{"formula": "SrRhCoAs₂", "sg": "I4̄m2, No. 119", "case": "(100) face, 5.9 Å thick layer", "xc": "r2SCAN", "remark": "doubtful: it includes the strain energy of another functional's geometry", "surface energy [J/m²]": 1.11}
{"formula": "Ba₂Ag₄BiAs₃", "sg": "P4̄m2, No. 115", "case": "neutral Bi-on-As antisite (Bi(As)) (5-fold site), 30-atom simulation cell", "xc": "r2SCAN", "density of states N(E) averaged over approximately E_F ± 0.4 eV [states/eV per atom]": 0.276}
{"formula": "Sr₃La₃ScSe₈", "sg": "R3̄m, No. 166", "case": "neutral La vacancy (V(La)), 30-atom simulation cell", "xc": "r2SCAN", "density of states N(E) averaged over approximately E_F ± 0.4 eV [states/eV per atom]": 0.204}
{"formula": "CaIn₃Bi₂", "sg": "C2/c, No. 15", "xc": "r2SCAN", "density of states N(E) averaged over approximately E_F ± 0.4 eV [states/eV per atom]": 0.364}
{"formula": "Heusler TiPd₂Al", "case": "(110) face, 10.9 Å thick layer", "xc": "r2SCAN+SOC", "density of states N(E) averaged over approximately E_F ± 0.2 eV [states/eV per atom]": 0.695}
{"formula": "GdSF", "sg": "P4/nmm", "case": "As substituting for S, 1 in 8", "xc": "HSE06", "remark": "doubtful", "theoretical widest DOS gap near the Fermi level E_F [eV]": 0.735, "lab value": "undoped GdSF (P4/nmm): band gap 2.53 eV (optical absorption edge)"}
{"formula": "In5Ga2P6As", "sg": "R3m", "case": "neutral P interstitial, 42-atom cell", "xc": "PBEsol", "theoretical gap between the highest occupied and lowest unoccupied levels [eV]": 0.000}
{"formula": "ScRu6P4", "sg": "P-6m2", "case": "neutral Ru vacancy (4-fold site), 33-atom cell", "xc": "r2SCAN", "average outward relaxation of the first-neighbor shell around the defect [angstrom]": -0.012, "largest atomic shift in the host crystal [angstrom]": 0.087}